| formula | space group | case | theory | workfunction [eV] | observed |
|---|---|---|---|---|---|
| NbWO4 | Cm | two-dimensional crystal, 1 layer | DFT (PBE) | 7.23 | - |
| Ti3S5Se | - | sheet | RPBE | 5.52 | - |
| (010) VCrAs2 surface | Pmc21 | 12.3 Å film | DFT (LDA) | 3.65 | - |
| SiO2 | - | (110) film, about 9 Å thick, with Se for the outermost O | optB88-vdW | 3.35 | - |
| (11-20) EuGe2-type strontium digermanide surface | - | 12.5 Å film | WC | 3.55 | - |
| (010) PtPdTe4 surface | P21/c | 10.2 Å film | DFT (LDA) | 4.70 | - |
| (110) neodymium hexaboride surface | Pm-3m | 5.8 Å film | DFT (r2SCAN) | 5.09 | work function 3.16 eV (single crystal, (110) face, 295 K, photoemission) |
| FeAs2 | Pnnm | (100) surface, 5.2 Å film | DFT (PBEsol) | 5.00 | - |
| IrPt | C2/m | (100) surface, 18.0 Å film | DFT (PBE) | 5.54 | - |
| (001) iridium ditelluride surface | Pa-3 | 13.1 Å film | DFT (PBE) | 4.51 | IrTe2 (P-3m1): work function 5.3 eV (single crystal, (001) face, 298 K, photoemission secondary-electron edge) |
| (111) fluorite-type PtIn2 surface | - | 14.9 Å film | DFT (PBE) | 4.08 | - |
| HfTi3N4 | C2/m | (010) surface, 7.6 Å film | DFT (PBE) | 3.05 | - |
| Pt2GeSi | Pmma | (100) surface, 4.9 Å film | rev-vdW-DF2 | 5.14 | - |
| (010) CdCuGe surface | Ima2 | 6.3 Å film | DFT (PBEsol) | 4.34 | - |
| SrHg | Pm-3m | (110) surface, 14.2 Å film | DFT (PBEsol) | 2.91 | - |
| AgPAsI | Pmm2 | (110) surface, 8.2 Å film | DFT (r2SCAN) | 5.28 | - |
| TaW | - | (010) thin film, about 9 Å thick ({110} on the underlying cubic axes), with Ti for the outermost Ta | DFT (PBE) | 4.57 | - |
| (110) TaRu2Al surface | P4/mmm | 4.4 Å film | DFT (PBE) | 4.63 | - |
| lautite (CuAsS) | Pnma | (100) face, 16.8 Å film | DFT (LDA) | 4.54 | - |
| (10-11) PtTe surface | R-3m | 6.8 Å film | DFT (PBE) | 4.25 | - |
| (010) Ti2Ni2GeSi surface | P21/m | 3.7 Å film | DFT (r2SCAN) | 4.48 | - |
| (10-10) NiAs-type nickel(II) telluride surface | P63/mmc | 6.9 Å film | DFT (PBEsol) | 4.55 | - |
| (101) TiNiSi4 surface | P4/mmm | 6.3 Å film | DFT (PBEsol) | 4.93 | - |
| Al2Cu | - | (110) thin film, about 12 Å thick, with Pt for the outermost Al | revPBE | 4.58 | - |